| Formula | Symmetry | Case | Theory | Result | experiment |
|---|---|---|---|---|---|
| cubic LaB6 | No. 221 | - | SCAN | lattice constant a 4.143 Å | a = 4.16 Å (CaB6 type (D21)) |
| monoclinic NaCrSi2O6 | No. 15 | - | r²SCAN0 | calculated bandgap 6.47 eV | - |
| spinel MnFe2O4 | No. 227 | - | B3LYP | magnetic moment per atom 0.71 μB per atom | saturation moment per atom = 0.657 μB (spinel) |
| hexagonal LuCo3B2 | No. 191 | - | r²SCAN+rVV10 | spin magnetic moment of Co 0.56 Bohr magnetons | - |
| skutterudite CeFe4P12 | - | at the r2SCAN geometry | r²SCAN0 | calculated bandgap 1.87 eV | band gap = 0.15 eV (optical spectroscopy) |
| MgIn2S4 | Imma | on the r2SCAN structure | HLE17 | calculated E_g^dir 1.46 eV | - |
| Ca2CuO3 | Immm | - | DFT-r2SCAN | bulk elastic modulus 126 GPa | - |
| cubic AlN | No. 216 | - | BLYP | V/N 10.8 Å³/atom | AlN (P63mc): volume = 10.43 Å³/atom (diffraction) |